K2In2As3 (P21/c): theory against experiment

Volume. Experiment gives 28.71 Å³/atom (diffraction) and 28.87 Å³/atom (diffraction). Calculations give 28.89 Å³/atom with r²SCAN+rVV10.